Calculated properties

1. Ta$_{11}$Al$_{4}$ (P2/m), (201) surface: r2SCAN E$_{surf}$ 2.61 J/m^2
2. CuSe3Br (Pmna): r2SCAN+rVV10 volume per atom 24.9 Å^3/atom; vs experimental value: volume = 24.80 Å³/atom (diffraction)
3. ordered Hf$_{0.5}$Ti$_{0.5}$C (R$\bar{3}$m): PBEsol formation energy from the elements -0.91 eV atom⁻¹
4. RhPd$_{2}$ (I4/mmm): r2SCAN formation energy from the elements 0.05 eV atom⁻¹
5. TiTe$_{3}$ (P2$_{1}$/m), (100) surface: optB86b-vdW E$_{surf}$ 0.31 J/m^2
6. GdIrIn (P$\bar{6}$2m): r2SCAN max. atomic moment 7.09 Bohr magnetons, spontaneous magnetization 0.00 T, abs(P(E$_{F}$)) 0.00 %, energy change from FM to the most stable non-FM ordering -4 meV per magnetic atom
7. Sc2C (P-3m1), dilute Na solute: r2SCAN E$_{sol}$(Na) 2.24 eV, solution energy of Na at the solubility limit 2.24 eV, change in crystal volume on incorporating a single sodium impurity 5.4 Å³, E$_{bind}$(Na–vac) 0.53 eV
8. BaSrTi$_{2}$O$_{6}$ (I4mm), Ra$_{Ti}$ defect: the study of a defect in HSE06 (with r2SCAN's lattice and size correction) E$_{A}$ − E$_{VBM}$ of the defect (HSE06) 1.63 eV, depth of the deepest CTL from the closest band edge (HSE06 hybrid functional) 1.63 eV
9. MgHgSi2As4 (I-4), interstitial O: r2SCAN, against HSE06's band edges acceptor level above the VBM 1.07 eV, deepest defect level measured from the nearest band edge 0.41 eV
10. Ta4NiB (P4/nbm): r2SCAN formation energy from the elements -0.35 eV atom⁻¹
11. Mn$_{4}$Fe$_{2}$Ga$_{3}$ (P$\bar{3}$m1): r2SCAN incompressibility 97 GPa
12. Sc7TaB16 (P6/mmm): r2SCAN computed bandgap 0.00 eV
13. ZnInGaO$_{4}$ (R3m), (10$\bar{1}$7) surface: r2SCAN (remark: may be polar) E$_{surf}$ 1.57 J/m^2
14. BaLa$_{5}$Te$_{8}$ (I$\bar{4}$): PBEsol incompressibility 54 GPa
15. Ba$_{3}$MgIr$_{2}$O$_{9}$ (P6$_{3}$/mmc): r2SCAN first-stage gravimetric O$_{2}$ release capacity 0.8 %
16. Cu$_{2}$ZnSnTe$_{2}$Se$_{2}$ (C2), Se$_{i}$ defect: the study of a defect (r2SCAN+rVV10, against HSE06's band edges) defect formation energy at mid-gap under the most favorable growth conditions 1.82 eV, formation energy of the interstitial with the Fermi level at midgap, referenced to the pure element 1.45 eV
17. Nb$_{2}$AuAl$_{3}$ (P6$_{3}$/mmc), (11$\bar{2}$0) surface: r2SCAN E$_{surf}$ 1.97 J/m^2
18. Ge2AsTe4 (C2/m): r2SCAN+rVV10 density 6.20 g/cm³, energy relative to competing phases 81 meV/atom, cohesive energy 2.99 eV atom⁻¹, electronic DOS g(E$_{F}$) 0.32 per eV per atom
19. Mg$_{2}$CdZnS$_{4}$ (I$\bar{4}$2m): G₀W₀@r2SCAN (with r2SCAN's spin-orbit coupling added) computed G0W0+SOC direct band gap 4.10 eV, computed ΔE$_{g}$ (direct minus fundamental, SOC-corrected G0W0) 0.00 eV
20. YZrGa (I4/mmm), (001) surface: the study of adsorption in the RPA (on RPBE's orbitals and structures) RPA energy of atop CO relative to its most stable non-atop site 0.60 eV
21. In$_{3}$AsTe$_{3}$ (Cm): HSE06 computed bandgap 0.44 eV
22. Hf4C3N (R-3m): r2SCAN+rVV10 volume per atom 12.2 Å^3/atom
23. stannite-type CZGS: r2SCAN+rVV10 incompressibility 87 GPa
24. Mn$_{4}$Rh$_{3}$Ga$_{2}$ (P$\bar{1}$): r2SCAN lowest antisite pair formation energy 0.40 eV
25. olivine-type Er$_{2}$ZnS$_{4}$: r2SCAN+rVV10 density 5.44 g/cm³, energy relative to competing phases 15 meV/atom
26. YZr$_{2}$N$_{3}$ (P$\bar{3}$m1): r2SCAN shear modulus 158 GPa, Young modulus 385 GPa
27. ZrGe$_{3}$ (Cmcm): r2SCAN total magnetic moment per atom 0.00 μ_B/atom
28. ScAgPo2 (P3m1), neutral Ag vacancy, Ag-rich: r2SCAN+rVV10 formation enthalpy -0.61 eV
29. Dy3CoO6 (Cmc21): r2SCAN (remark: 4f moments left out) total magnetic moment per atom 0.40 μ_B/atom
30. Ag$_{8}$Cd$_{15}$Al$_{8}$IrO$_{32}$ (I$\bar{4}$): r2SCAN density 6.40 g/cm³, energy relative to competing phases 148 meV/atom, cohesive energy 4.15 eV atom⁻¹, electronic DOS g(E$_{F}$) 0.04 per eV per atom
31. Li2AuGe (F-43m): r2SCAN+rVV10 density 8.09 g/cm³, energy relative to competing phases -40 meV/atom, cohesive energy 3.26 eV atom⁻¹, electronic DOS g(E$_{F}$) 0.24 per eV per atom
32. Gd$_{3}$GaO$_{6}$ (Cmc2$_{1}$): an estimate of Ce³⁺'s light (r2SCAN+U ΔSCF and a learned potential's force constants) estimated ΔE$_{Stokes}$(Ce³⁺) 0.46 eV, estimated spectral width of each of the two luminescence bands of trivalent cerium at 300 K 284 meV